Computed values

1. BiCu3S3 (P212121): DFT-HSE06 calculated Eg (direct) 1.86 eV, calculated Eg^SOC 1.29 eV; vs experiment: band gap = 1.2 eV (wittichenite); BiCu3S3 (P212121): smallest direct gap = 1.18 eV (film, 80 K, optical absorption onset)